First-principles data

## Dy5NiPb3 (P63/mcm)
PBE results
ΔE_f: -0.53 eV atom⁻¹

## B2 CoFe (Pm-3m)
PBEsol results
average volume per atom: 11.0 Å³ per atom
experiment: volume 11.66 Å³/atom (diffraction)

## GeTi3O8 (P-4m2), at the lattice parameters of HfTi3O8
PBE results
total (electronic + ionic) dielectric constant: 109.5

## CdCl2-type NiCl2 (R-3m)
vdW-DF-cx results
average volume per atom: 19.3 Å³ per atom
experiment: volume 20.31 Å³/atom (diffraction)

## In2GaAlO6 (P-6m2), +2.4% uniaxial strain along [0001]
optB88-vdW results
CBM effective mass: 0.23 m₀

## LiLa2FeO6 (R-3), +2.4% biaxial strain in the (0001) plane, other dimensions held
r2SCAN results
average nearest-neighbor distance: 2.004 Å
shortest O–neighbor distance in the first coordination shell: 1.864 Å
longest center-to-vertex distance in the O coordination polyhedron: 2.087 Å

## RbRu2O6 (Fd-3m)
PET-OMat-S (machine-learned potential) results
average volume per atom: 14.6 Å³ per atom

## RuCoPdNi (Pmmm), (001) in-plane biaxial strain of +3%, no out-of-plane cell relaxation
PBE results
remark: doubtful
E(ε) − E(0): 27.11 meV per atom